DFT results

Task: estimate the r2SCAN result for Pb4S3Te (Cmmm).
Answer: ΔHf -0.6 eV/atom

Task: estimate the SevenNet-0 (machine-learned potential) result for Cs2KInCl4 (Cm).
Answer: lowest ω_opt(Γ) (< 0 if imaginary) 23.38 cm-1

Task: estimate the r2SCAN result for Be2GeSiAs4 (Ama2).
Answer: directional harmonic mean hole mass ⟨1/mh*⟩⁻¹ 0.225 m0 and energy relative to the ordered I-4 structure 35.75 meV/atom

Task: estimate the r2SCAN+SOC result for Y2LaCaTe4 (P2/m) (+0.8% uniaxial strain along [001]).
Answer: DOS near EF (about ±0.2 eV) 0.528 states/eV per atom

Task: estimate the OFR2 result for Ni3CoZr2Ge3 (Amm2) (-1% biaxial strain in the (001) plane).
Answer: DOS near EF (about ±0.2 eV) 0.633 states/eV per atom

Task: estimate the PBEsol result for AgAlS2 (Fdd2).
Answer: length of lattice vector a 7.958 Å, unit-cell parameter b 7.959 Å, cell length c 10.44 Å, mass per unit volume 3.995 g/cm3 and mean NN distance 2.324 Å
In the lab, AgAlS2 (chalcopyrite, I-42d) shows a density of 3.93 g/cm³ (298 K).

Q: What does PBEsol+DMFT give for TiTa2SiC4 (P3m1) (-2% biaxial strain in the (10-10) plane)?
A: The long-time d-shell moment in the paramagnet (maximum over sites) is 0.078 μB, the highest instantaneous on-site magnetic moment of the d electrons is 1.482 μB and the quasiparticle mass enhancement is 1.042.

Task: estimate the PET-OMat-S (machine-learned potential) result for PdTiGe (Pnma) (at 20 GPa).
Answer: average volume per atom 14 Å³/atom
In the lab, PdTiGe (P-62m) at ambient pressure shows a volume of 15.52 Å³/atom (293 K, diffraction).

Task: estimate the HSE06 result for SrB2MnO6 (R-3) (spins 120° spiral).
Answer: magnetic moment per atom 0.0 Bohr magnetons per atom

Task: estimate the LDA result for Hg2Zn3S4Se (I-4m2).
Answer: directional harmonic mean hole mass ⟨1/mh*⟩⁻¹ 0.230 m0

Q: What does WC give for CoTi (Pm-3m) (-3.6% uniaxial strain along [111]) (remark: doubtful)?
A: The largest single-site spin moment (m_max) is 0.731 μB.

Task: estimate the PBEsol result for Ru4Pt5Rh (P4/mmm) (remark: without LO-TO splitting).
Answer: maximum zone-center phonon frequency (no LO-TO splitting) 220 cm-1